Calculated properties

Calculations on tetragonal Sr₄Sb₂O (I4mm, no. 107) with hybrid DFT (HSE06) yield a calculated band gap of 1.57 eV.
Calculations on a sheet of In2Te3 (C2/m) (2 layers) with rVV10 yield a calculated band gap of 0.48 eV. Experiment gives bulk In2Te3 (α, F-43m) a band gap of 1.2 eV (0 K).
With rVV10, we obtain for trigonal InSbSe₃ (P3m1, no. 156) a calculated band gap of 0.33 eV. In experiments on InSbSe3 (Pnma), the band gap is 0.92 eV (optical measurement).
With HISS, we obtain for the (110) surface of HfTiSe4 (Imma) (5.2 Å film) a calculated band gap of 1.83 eV.
With hybrid DFT (HSE06), we obtain for the (100) face of tetragonal LaIrGeN (P4/nmm, no. 129) (t_film = 10.1 Å) a calculated band gap of 0.00 eV.
With N12, we obtain for rhombohedral Sc₅AgSe₆S₂ (R3m, no. 160) a calculated band gap of 1.24 eV.
With hybrid DFT (HSE06), we obtain for the (111) face of L12 TiRh₃ (t_film = 6.6 Å) a calculated band gap of 0.00 eV. Experiment gives bulk TiRh3 (Pm-3m) a band gap of 0 eV (a metal, no gap).
Calculations on the (001) surface of Nb2MoGe6 (C222) (13.4 Å film) with DFT (r2SCAN) yield a calculated band gap of 0.00 eV.
Calculations on hexagonal Y₃NiZn₂Al₃ (P6̄2m, no. 189) with optB86b-vdW yield a calculated band gap of 0.00 eV.
With r2SCAN+SOC, we obtain for monoclinic LaIn₃Bi₂ (C2/c, no. 15) a calculated band gap of 0.00 eV.
Calculations on the (101) face of tetragonal Ti₅In₄Al (P4/mmm, no. 123) (t_film = 8.7 Å) with DFT (r2SCAN) yield a calculated band gap of 0.00 eV.
With DFT (PBEsol), we obtain for BaAuAgGe2 (I-4m2) a calculated band gap of 0.00 eV.
With r2SCAN+D3(BJ), we obtain for an ultrathin sheet of monoclinic ScSb₃Se₄Te₂ (Pm, no. 6) (2 ML) a calculated band gap of 0.22 eV.
Calculations on the (101) face of trirutile lithium hexafluorogermanate (t_film = 8.1 Å) with HISS yield a calculated band gap of 10.15 eV.
With r2SCAN0, we obtain for hexagonal lead tetragermanate (P6̄c2, no. 188) a calculated band gap of 5.85 eV.
With hybrid DFT (HSE06), we obtain for the (100) face of orthorhombic K₂CuNbSe₄ (Fddd, no. 70) (t_film = 4.3 Å) (remark: doubtful: a missing or small moment may come from starting with too little spin, or none) a calculated band gap of 0.00 eV.
With DFT (r2SCAN), we obtain for the (10-10) surface of Ti6GeSi2 (P-62m) (17.8 Å film) a calculated band gap of 0.00 eV.
Calculations on the (100) face of orthorhombic ScNbPt₂Sn₂ (Pmn2₁, no. 31) (t_film = 8.8 Å) with HSEsol yield a calculated band gap of 0.18 eV.
Calculations on orthorhombic SrCaGeS₄ (Fdd2, no. 43) with DFT (LDA) yield a calculated band gap of 2.02 eV.
Calculations on the (110) face of tetragonal Hf₄MoPd (P4/mmm, no. 123) (t_film = 9.4 Å) with hybrid DFT (HSE06) yield a calculated band gap of 0.00 eV.
With hybrid DFT (HSE06), we obtain for hexagonal Nb₃Ru₃GeSi₂ (P6̄2m, no. 189) a calculated band gap of 0.00 eV.
With hybrid DFT (HSE06), we obtain for the (010) face of orthorhombic LaY₂RhPd₂Sn₃ (Amm2, no. 38) (t_film = 12.9 Å) a calculated band gap of 0.00 eV.
With DFT (PBEsol), we obtain for tetragonal PtCo₃Al₄ (P4/mmm, no. 123) a calculated band gap of 0.00 eV.
Calculations on monoclinic Sn₂GeCl₈ (P2₁/c, no. 14) with rVV10 yield a calculated band gap of 1.23 eV.
With r2SCAN+SOC, we obtain for the (101) surface of W3B2 (P4/mbm) (9.7 Å film) a calculated band gap of 0.00 eV.
Calculations on the (100) surface of Mg4Zr5 (I4/mmm) (18.8 Å film) with hybrid DFT (HSE06) yield a calculated band gap of 0.00 eV.
With r2SCAN+D4, we obtain for the (010) face of monoclinic Rb₂Cd₂OSe₂ (C2/m, no. 12) (t_film = 6.4 Å) a calculated band gap of 1.93 eV.
Calculations on the (010) face of orthorhombic Ga₂MnWO₈ (Cmmm, no. 65) (t_film = 10.0 Å) with HSEsol yield a calculated band gap of 1.93 eV.
With hybrid DFT (HSE06), we obtain for the (100) face of orthorhombic Hf₂Nb₂CN₂ (Imm2, no. 44) (t_film = 8.8 Å) a calculated band gap of 0.00 eV.
With DFT (r2SCAN), we obtain for the (101̄1) face of rhombohedral Pd₂Te₃ (R3̄m, no. 166) (t_film = 14.3 Å) a calculated band gap of 0.00 eV.
Calculations on the (101̄1) face of rhombohedral calcium hafnate (R3̄, no. 148) (t_film = 9.1 Å) with hybrid DFT (HSE06) yield a calculated band gap of 4.85 eV.
Calculations on Al3B2As5 (R3m) with mTASK yield a calculated band gap of 1.21 eV.